First-principles data

Calculations on BaB2O3F2 (No. 150) with r2SCAN meta-GGA yield a total magnetic moment per atom of 0.00 Bohr magnetons per atom.

Calculations on LiPO3 (lithium metaphosphate) (No. 72) with HSE06 hybrid DFT yield a calculated direct band gap of 7.75 eV and a ρ of 2.36 g cm⁻³. Experiment gives LiPO3 (phase not stated) a density of 2.461 g/cm³.

Calculations on CaAc2GeO6 (R-3) with HSE06 hybrid DFT yield a total magnetic moment per atom of 0.00 Bohr magnetons per atom.

With r2SCAN meta-GGA, we obtain for GdRh5H4 (No. 66) a maximum on-site magnetic moment of 6.95 μB, a Js of 0.74 T, an absolute value of the spin polarization at EF of 1 % and an energetic preference for ferromagnetism over the lowest-lying alternative ordering of 2 meV per magnetic atom.

Calculations on LiCo2VS4 (No. 42) with r2SCAN meta-GGA yield a volume of 19.7 Å3/atom.

Calculations on 3R β-copper(I) thiocyanate with r2SCANh yield a ΔHf of 0.12 eV/atom.

Calculations on NaBi(BO3)2 (R-3) with r2SCAN meta-GGA yield a ΔHf of -1.95 eV/atom.

Calculations on Ge2SiSe3 (No. 8) with r2SCAN+rVV10 yield a volume of 22.3 Å3/atom.

Calculations on Pt4AlSi (No. 129) with r2SCAN meta-GGA yield a resistivity ρ at 300 K of 2.8 μΩ-cm.

Calculations on RhGe (Pnma) (no spin) with r2SCAN meta-GGA yield a ρ of 9.65 g cm⁻³, a cohesive energy Ec of 5.22 eV/atom and a DOS(EF) of 0.46 per eV per atom. Measurements on RhGe (Pnma) find a density of 9.7 g/cm³ (calculated from X-ray cell).

Calculations on NaAg2TaTe4 (No. 111) with r2SCAN meta-GGA yield a ρ of 4.91 g cm⁻³, an energy relative to the most stable decomposition products of 17 meV/atom and a cohesive energy Ec of 3.41 eV/atom.

Calculations on NiCl2 (nickel chloride) (No. 227) with r2SCAN+rVV10 yield a volume of 19.5 Å3/atom. As measured, NiCl2 (R-3m) has a volume of 20.31 Å³/atom (diffraction).